Al2SiTe in I-42d was studied in DFT (r2SCAN) (remark: without LO-TO splitting), where its highest-frequency Γ mode without LO–TO splitting equals 470 cm^-1. Within DFT (r2SCAN), Nb2VRh in P4/mmm (+1.5% biaxial strain in the (001) plane) (remark: without LO-TO splitting) is found to have a highest-frequency Γ mode without LO–TO splitting of 272 cm^-1. intermetallic Zr5Ni3 in P4/mmm was studied in hybrid DFT (HSE06) (remark: without LO-TO splitting), where its highest-frequency Γ mode without LO–TO splitting equals 210 cm^-1. intermetallic Ag3Al in Cmmm was studied in optPBE-vdW (remark: without LO-TO splitting), where its highest-frequency Γ mode without LO–TO splitting equals 195 cm^-1. Within DFT (r2SCAN), Ca4Po3Te in Pm-3m ((001) plane strained biaxially by +1.2%) (remark: without LO-TO splitting) is found to have a highest-frequency Γ mode without LO–TO splitting of 162 cm^-1. titanium indium nitride (Ti3InN) in Pm-3m was studied in PET-OMat-S (machine-learned potential) (remark: without LO-TO splitting), where its highest-frequency Γ mode without LO–TO splitting equals 564 cm^-1. intermetallic ZrIrAuZn in I-4m2 was studied in DFT (PBEsol) (remark: without LO-TO splitting), where its highest-frequency Γ mode without LO–TO splitting equals 224 cm^-1. Within DFT (r2SCAN), lithium titanium nitride (Li2TiN2) in P-3m1 (uniaxial [1-100] strain of +2.4%, laterally clamped) (remark: without LO-TO splitting) is found to have a highest-frequency Γ mode without LO–TO splitting of 683 cm^-1. Within DFT (PBEsol), intermetallic VNi in P21/m (uniaxial [010] strain of +1.6%, laterally clamped) (remark: without LO-TO splitting) is found to have a highest-frequency Γ mode without LO–TO splitting of 288 cm^-1. When AgSO4 (beta, monoclinic CuSO4-related, P21/c) is measured, the highest zone-centre phonon is 1184 cm⁻¹ (powder, Raman spectroscopy). silver(II) sulphate in P-1 was studied in DFT (PBEsol) (remark: without LO-TO splitting), where its highest-frequency Γ mode without LO–TO splitting equals 1072 cm^-1. intermetallic TiAl7 in Fm-3m was studied in DFT (PBEsol) (remark: without LO-TO splitting), where its highest-frequency Γ mode without LO–TO splitting equals 341 cm^-1. BaZrN2 in P4/nmm was studied in DFT (PBEsol) (remark: without LO-TO splitting), where its highest-frequency Γ mode without LO–TO splitting equals 703 cm^-1. SrRuP in P4/nmm (-0.8% biaxial strain in the (001) plane) was studied in SevenNet-0 (machine-learned potential) (remark: without LO-TO splitting), where its highest-frequency Γ mode without LO–TO splitting equals 349 cm^-1. Within PET-MAD-S 1.6 (machine-learned potential), intermetallic Nb4TiMo3 in P4/mmm (remark: without LO-TO splitting) is found to have a highest-frequency Γ mode without LO–TO splitting of 227 cm^-1. Hf2NbV5S12 in P1 (+3.6% biaxial strain in the (001) plane, other dimensions held) was studied in hybrid DFT (HSE06) (remark: without LO-TO splitting), where its highest-frequency Γ mode without LO–TO splitting equals 416 cm^-1. Within hybrid DFT (HSE06), 2-MnP4 in P-1 (-1% biaxial strain in the (010) plane) (remark: without LO-TO splitting) is found to have a highest-frequency Γ mode without LO–TO splitting of 573 cm^-1.